{"formula": "Ti3MoFe4", "sg": "Im-3m", "xc": "DFT-r2SCAN", "volume [Å³/atom]": 13.6}
{"formula": "aluminum titanate", "sg": "Pnna, no. 52", "xc": "DFT-r2SCAN", "volume [Å³/atom]": 9.2}
{"formula": "GaAt3", "sg": "C2/m, no. 12", "xc": "r2SCAN+rVV10", "volume [Å³/atom]": 43.6}
{"formula": "CuNiCoFeO4", "sg": "P4/nmm, no. 129", "xc": "r2SCAN+U", "volume [Å³/atom]": 9.6}
{"formula": "LaNbS4", "sg": "Fmm2, no. 42", "xc": "r2SCAN+rVV10", "volume [Å³/atom]": 23.9}
{"formula": "AuGeN", "sg": "C2/m", "xc": "DFT-r2SCAN", "volume [Å³/atom]": 15.2}
{"formula": "Cu2MnHfS4", "sg": "R-3m", "xc": "r2SCAN+rVV10", "volume [Å³/atom]": 17.8}
{"formula": "Sc2MoO5", "sg": "P21/c, no. 14", "xc": "DFT-r2SCAN", "volume [Å³/atom]": 11.3}
{"formula": "CrMoF6", "sg": "R-3, no. 148", "xc": "r2SCAN+U", "volume [Å³/atom]": 12.9}
{"formula": "TiMo3Sn2", "sg": "C2/m, no. 12", "xc": "DFT-r2SCAN", "volume [Å³/atom]": 19.4}
{"formula": "AlNbO3", "sg": "P-6m2", "xc": "DFT-r2SCAN", "volume [Å³/atom]": 10.2}
{"formula": "La2MoO5", "sg": "Pnma, no. 62", "xc": "DFT-r2SCAN", "volume [Å³/atom]": 16.0}
{"formula": "ZnGaN2", "sg": "R3m", "xc": "DFT-r2SCAN", "volume [Å³/atom]": 12.1}
{"formula": "FeF3", "sg": "C2", "xc": "r2SCAN+U", "volume [Å³/atom]": 13.3, "measured": "FeF3 (R-3c): volume 12.98 Å³/atom (diffraction)"}
{"formula": "Co8BeAl5", "sg": "Cmmm, no. 65", "xc": "DFT-r2SCAN", "volume [Å³/atom]": 11.0}
{"formula": "BaV3Rh5", "sg": "P-1", "xc": "DFT-r2SCAN", "volume [Å³/atom]": 17.8}